Task: estimate the DFT-r2SCAN result for neutral Pd_Sc (12-fold site) in AuPd₂Sc₅ [I4/mcm] (32-atom cell, μ_i = μ_i(pure element)).
Answer: defect formation energy -0.30 eV

Task: estimate the DFT (LDA) result for a (100)-oriented GaMgRu surface [Amm2] (6.3 Å thin film).
Answer: work function φ 4.53 eV

Q: What does BEEF-vdW give for Ga substituting for Hg in Cu2HgSiSTe3 [Cm] (1 in 4)?
A: The substitution energy is -0.21 eV.

Task: estimate the DFT-HSE06 result for a (100)-oriented PSe₃Sn₄ surface [I4/mmm] (5.8 Å thin film).
Answer: calculated band gap E_g 0.00 eV

Task: estimate the DFT (LDA) result for Cd_Ti in Cu3Au-type Pt₃Ti (1 out of 8) (remark: doubtful).
Answer: density of states within about 0.4 eV of the Fermi energy 0.475 states/eV per atom

Task: estimate the DFT-r2SCAN result for Zr_Sc (8-fold site) in IrPt₂Sc₄Zn [R3̄m] (1 out of 16).
Answer: density of states within about 0.4 eV of the Fermi energy 0.562 states/eV per atom

Q: What does r2SCAN+rVV10 give for neutral V_Na in BiK₂Na [P6₃/mmc] (32-atom supercell)?
A: The calculated largest energy gap near the Fermi level is 0.240 eV and the calculated E_gap (HOMO-LUMO) is 0.000 eV.

Q: What does DFT-r2SCAN give for Br_Te (site 2 of 2) in GeSc₄Te₃ [Cmmm] (1 out of 12)?
A: The substitution energy is 0.47 eV.

Q: What does DFT-PBEsol give for the (110) surface of Nb2WCrC2 [P4mm] (8.9 Å film)?
A: The γ_surf is 2.49 J/m².

Task: estimate the DFT-r2SCAN result for Cl_F in cubic perovskite CuF₃K (x_Cl = 4.17%).
Answer: a 4.039 Å, mean dopant–neighbour distance over the 2 closest atoms 2.185 Å and atomic volume change ΔΩ/Ω_0 3.040 %

Q: What does HSE06@PBE give for an isolated sheet of ordered In₀.₇₅Ga₀.₂₅Se [Pm] (number of layers: 1)?
A: The calculated band gap E_g is 2.29 eV.

Task: estimate the DFT-r2SCAN result for HfIrRhSn [I4̄m2] (remark: doubtful: the average over energy may be far from the value at the Fermi level itself, and can even change the other way).
Answer: density of states within about 0.4 eV of the Fermi energy 0.366 states/eV per atom

Task: estimate the r2SCAN+D3(BJ) result for a (010)-oriented AsCdPSi surface [Cc] (12.2 Å thin film).
Answer: EA 4.29 eV

Q: What does EAM (force field) give for Mg6CoNiAu4 [I4/mmm] (remark: doubtful: it relaxed to a cell whose proportions differ from the given one's by over 8%)?
A: The cell volume per atom is 18.3 Å³/atom.

Task: estimate the DFT-HSE06 result for Br_Cl (site 1 of 2) in Cl₆IRb [C2/m] (1 out of 24) (remark: doubtful: the cells may differ in a second way, such as a distortion that only some of them made, so their differences needn't come from the stated change).
Answer: calculated largest energy gap near the Fermi level 2.547 eV and calculated E_gap (HOMO-LUMO) 2.547 eV

Q: What does DFT-HSE06 give for a (100)-oriented AgCl₃Na₂ surface [Immm] (7.9 Å thin film)?
A: The γ_surf is 0.30 J/m².

Q: What does DFT (LDA) give for an isolated sheet of Ca₂In₂S₅ [P3̄m1] (number of layers: 1)?
A: The EA is 4.94 eV.

Q: What does DFT-PBEsol give for a (001)-oriented AlNi₅ surface [Pmmn] (9.9 Å thin film)?
A: The density of states within about 0.2 eV of the Fermi energy is 1.294 states/eV per atom, the spin polarisation of the electronic states near the Fermi level is -48.12 % and the largest local magnetic moment (spin contribution) is 0.520 μB.

Q: What does DFT-PBEsol give for the (110) surface of Ag3Cu7 [Pmmm] (8.1 Å film) (remark: doubtful)?
A: The density of states within about 0.2 eV of the Fermi energy is 0.314 states/eV per atom.

Task: estimate the r2SCAN+SOC result for Ti3VMoC5 [Cm].
Answer: density of states within about 0.4 eV of the Fermi energy 0.344 states/eV per atom and excess enthalpy over a mechanical mixture of C2/m Ti₃V₂C₅ and C2/m Ti₃Mo₂C₅ -2.983 meV per atom

Task: estimate the DFT-r2SCAN result for neutral V_Si (next to 5 Pt, 2 Si and 1 Ti) in GePt₃Si₃Ti [Pm] (32-atom cell, μ_i = μ_i(pure element)).
Answer: defect formation energy 0.62 eV

Task: estimate the WC result for LaPt₂Y [Amm2].
Answer: density of states within about 0.2 eV of the Fermi energy 0.675 states/eV per atom and average electron speed at the Fermi level 4.787 10⁵ m/s

Q: What does DFT-r2SCAN give for a neutral Co vacancy in Co2AuS4 [I41/amd] (28-atom cell)?
A: The average outward displacement of the defect's nearest neighbors is 0.081 Å and the maximum host-atom displacement is 0.147 Å.

Q: What does HSEsol give for CdZn4S5 [Imm2]?
A: The calculated band gap E_g is 2.75 eV.
When CdZn4S5 (alloy, F-43m) is measured, the band gap is 3.25 eV (film, 190 nm, optical absorption).

Q: What does PBEsol+SOC give for neutral V_Al in AlHO₄Sr₃ [I4/mcm] (36-atom supercell)?
A: The total spin magnetic moment of the cell is 2.998 μB, the largest local magnetic moment (spin contribution) is 0.553 μB and the maximum absolute m_orb over all atomic sites is 0.004 μB.

Q: What does DFT-HSE06 give for Ru2CoAl3 [P4/nmm]?
A: The calculated band gap E_g is 0.00 eV.

Q: What does DFT-PBEsol give for Au_Cu (site 3 of 4) in AlCu₄Pt₃ [R3m] (x_Au = 6.25%)?
A: The density of states within about 0.4 eV of the Fermi energy is 0.588 states/eV per atom.

Q: What does AM05 give for neutral Zrᵢ in Ba₃O₉Ta₂Zr [P4/mmm] (30-atom cell, μ_i = μ_i(pure element)) (remark: doubtful: it includes the strain energy of another functional's geometry)?
A: The defect formation energy is 6.43 eV.

Q: What does EV93 give for MnNiF6 [R-3]?
A: The largest local magnetic moment (spin contribution) is 2.847 μB.

Task: estimate the r2SCAN+SOC result for a (110)-oriented Cu₂HfIn surface [Fm3̄m] (4.5 Å thin film) (remark: doubtful: it includes the strain energy of another functional's geometry).
Answer: γ_surf 1.47 J/m²

Task: estimate the r2SCAN+SOC result for NTa₂ [P3̄1m] (remark: doubtful: it includes the strain energy of another functional's geometry).
Answer: E_form -1.03 eV/atom
Measurements on NTa2 (P-31m) find a formation enthalpy of -270.7 kJ/mol (298.15 K, combustion bomb calorimetry).

Q: What does r2SCAN+SOC give for As substituting for Se (site 3 of 3) in Nb2W2S5Se3 [P1] (1 in 6)?
A: The density of states within about 0.4 eV of the Fermi energy is 0.501 states/eV per atom.